Simulation summary

compound, symmetry, functional, remark, result, lab value
cubic LuN, Fm-3m, optB88-vdW, -, lattice parameter a 4.752 angstrom, a = 4.756 Å (rock salt)
B2 RuAl, -, BLYP, -, magnetization M 0.00 μB per atom, -
orthorhombic MoI2, Cmce, r2SCAN meta-GGA, -, "computed smallest direct band-gap energy Eg,dir 1.90 eV", -
orthorhombic Cs2HgSn3S8, P212121, GGA-PBEsol, -, formation energy per atom -0.62 eV atom⁻¹, -
wurtzite AlN, P63mc, vdW-DF3-opt2, -, "computed smallest direct band-gap energy Eg,dir 4.20 eV", "band gap = 6.2 eV (wurtzite, 298 K)"
chalcopyrite LiInTe2, I-42d, AM05, -, cell volume per atom 33.5 Å^3/atom, -
iron pyrite (FeS2), -, optB86b-vdW, -, longitudinal velocity of sound 8.32 km/s; shear-wave speed 5.26 km/s; TD 728 K, "longitudinal speed of sound = 8.1 km/s (pyrite, isotropic polycrystalline average), transverse speed of sound = 5.05 km/s (pyrite, mean value for mineral), Debye temperature = 645 K (calorimetric, from T^3 region of heat capacity)"
trigonal Cr2N, P-31m, r²SCAN0, in its own antiferromagnetic order, magnetization M 0.00 μB per atom, -
ilmenite-type MgTiO3, -, "PET-OMAD, Reuss's bound at 300 K, on a structure that the potential relaxed and DFT didn't", -, bulk modulus B 156 GPa, "bulk modulus = 161 GPa (single crystal, high-pressure single-crystal X-ray diffraction)"
marcasite-type FeSe2, -, PBE+U, in its own antiferromagnetic order, magnetization M 0.00 μB per atom, -
211 MAX phase Cr2AlC, -, rev-vdW-DF2, -, formation energy per atom -0.21 eV atom⁻¹, -
rock-salt LaSb, Fm-3m, revPBE+D3, -, lattice parameter a 6.439 angstrom, a = 6.49 Å (rock salt)
monoclinic TiS3, P21/m, vdW-DF2, -, lattice parameter a 5.213 angstrom; unit-cell edge length b 3.507 angstrom; unit-cell edge length c 9.150 angstrom; β angle 96.60 degrees, "a = 4.968, b = 3.401, c = 8.81 Å (295 K, powder X-ray diffraction, on the paper's own axes)"
tetragonal Na2Ti2Sb2O, I4/mmm, r²SCAN0, -, cell volume per atom 20.6 Å^3/atom, volume = 20.40 Å³/atom (diffraction)
chalcopyrite CuGaS2, -, r2SCAN meta-GGA, -, lattice parameter a 5.322 angstrom; unit-cell edge length c 10.510 angstrom, "a = 5.36, c = 10.49 Å (chalcopyrite, 298 K)"
hexagonal YAlO3, -, r²SCAN0, -, lattice parameter a 3.442 angstrom; unit-cell edge length c 11.287 angstrom, "a = 3.678, c = 10.52 Å (hexagonal)"